DFT results

Within r2SCAN+U, CuCoVO4 (Cmcm) (remark: the magnetic order is undecided) is found to have a maximum local magnetic moment of 2.61 μB, a magnetization of 0.45 T and a magnetic energy difference ΔE = E_other − E_FM (lowest-energy other order) of 0.0 meV per magnetic atom.
Y2MnOs3 (P63/mmc, no. 194) was studied in r²SCAN, where its maximum local magnetic moment equals 3.40 μB, its magnetization equals 0.00 T, its magnitude of the spin polarization at the Fermi level equals 0.00 % and its magnetic energy difference ΔE = E_other − E_FM (lowest-energy other order) equals -60 meV per magnetic atom.
Within r²SCAN, ilmenite nickel titanium oxide is found to have a maximum local magnetic moment of 1.62 μB, a magnetization of 0.00 T and a magnetic energy difference ΔE = E_other − E_FM (lowest-energy other order) of -5 meV per magnetic atom. Experiment gives it an ordered moment of 2.3 μB (for Ni, neutron diffraction) and a saturation moment per atom of 0.446 μB (in a saturating field, 1.5 K, pulsed-field magnetisation).
LiPb4GdTh6Cl36 (P1, no. 1) was studied in r2SCAN+rVV10 (remark: the magnetic order is undecided), where its maximum local magnetic moment equals 6.95 μB, its magnetization equals 0.06 T and its magnetic energy difference ΔE = E_other − E_FM (lowest-energy other order) equals 0.0 meV per magnetic atom.
NaBa2(O2)3 (P42/mnm, no. 136) was studied in r²SCAN (remark: the magnetic order is undecided), where its maximum local magnetic moment equals 0.29 μB, its magnetization equals 0.08 T, its magnitude of the spin polarization at the Fermi level equals 91 % and its magnetic energy difference ΔE = E_other − E_FM (lowest-energy other order) equals 0.0 meV per magnetic atom.
FeIn2CrO6 (R3, no. 146) was studied in HSE, where its maximum local magnetic moment equals 4.01 μB, its magnetization equals 0.21 T and its magnetic energy difference ΔE = E_other − E_FM (lowest-energy other order) equals -31 meV per magnetic atom.
Gd7TiTa8O32 (C2, no. 5) was studied in r²SCAN (remark: the magnetic order is undecided), where its maximum local magnetic moment equals 6.87 μB, its magnetization equals 0.12 T and its magnetic energy difference ΔE = E_other − E_FM (lowest-energy other order) equals -1 meV per magnetic atom.
Gd2MgHfO6 (Ibca, no. 73) was studied in r²SCAN, where its maximum local magnetic moment equals 6.84 μB, its magnetization equals 0.00 T and its magnetic energy difference ΔE = E_other − E_FM (lowest-energy other order) equals -3 meV per magnetic atom.
Cu23O12 (P222, no. 16) was studied in r²SCAN (remark: the magnetic order is undecided), where its maximum local magnetic moment equals 0.31 μB, its magnetization equals 0.02 T, its magnitude of the spin polarization at the Fermi level equals 52 % and its magnetic energy difference ΔE = E_other − E_FM (lowest-energy other order) equals 1 meV per magnetic atom.
Sc2VTe3 (P63/mcm) was studied in r2SCAN+rVV10, where its maximum local magnetic moment equals 2.62 μB, its magnetization equals 0.00 T, its magnitude of the spin polarization at the Fermi level equals 0.00 % and its magnetic energy difference ΔE = E_other − E_FM (lowest-energy other order) equals -86 meV per magnetic atom.
Within r²SCAN, LaMnSi (P4/nmm, no. 129) is found to have a maximum local magnetic moment of 3.64 μB and a magnetic energy difference ΔE = E_other − E_FM (lowest-energy other order) of -146 meV per magnetic atom. Experimentally, LaMnSi (P4/nmm) has an ordered moment of 3.27 μB (powder, for Mn, 1.4 K, neutron diffraction).
Mn11CoP23N (P1, no. 1) was studied in r²SCAN, where its maximum local magnetic moment equals 2.65 μB, its magnetization equals 0.02 T and its magnitude of the spin polarization at the Fermi level equals 31 %.